First-principles data

Experiment gives Ti7O13 (P-1) a formation enthalpy of -6178 kJ/mol, or -3.2016 eV/atom (298 K).
Task: estimate the r²SCAN+U result for Ti₇O₁₃ (space group P-1).
Answer: formation energy -3.27 eV per atom

Q: What does HSEsol give for Ba24Sb7(BO3)8Cl (space group Cm)?
A: The formation energy is -2.46 eV per atom.

Q: What does HSE06 hybrid DFT give for Nb₂TaK₃O₉ (space group Cmm2)?
A: The formation energy is -2.64 eV per atom.

Q: What does r2SCAN meta-GGA give for Pd₂LaBa (space group P2₁/m)?
A: The formation energy is -0.71 eV per atom.

Measurements on Mo3S3Br (R-3) find a volume of 19.46 Å³/atom (diffraction).
Task: estimate the r2SCAN meta-GGA result for Mo3S3Br (space group R-3).
Answer: volume 19.9 Å³ per atom

Task: estimate the r2SCAN meta-GGA result for Ti₂Na₂As₂O (space group I4/mmm).
Answer: density 4.06 g/cm³, energy above competing phases -37 meV/atom and cohesive energy 4.31 eV/atom

Q: What does r²SCAN+rVV10 give for C₅H₆O₂N₂ (space group Ibam)?
A: The depth of the self-trapped hole's level is 0.67 eV and the hole self-trapping energy is 0.26 eV.

Q: What does r2SCAN meta-GGA give for the (10-13) surface of LaNiSnH2 (space group P63/mmc) (no spin)?
A: The work function is 3.45 eV.

Q: What does r2SCAN meta-GGA give for Cu₂Ac₄Te₃ (space group C2/m)?
A: The net magnetic moment is 0.00 μB per atom.

Task: estimate the vdW-DF-cx result for PaTe₃ (space group P2₁/m).
Answer: computed band gap 0.00 eV

Q: What does r2SCAN meta-GGA give for PtCuKS₃ (space group P6₃/mcm)?
A: The net magnetic moment is 0.00 μB per atom.

Task: estimate the r2SCAN meta-GGA result for Zr3BN (space group Cmcm).
Answer: formation energy -1.07 eV per atom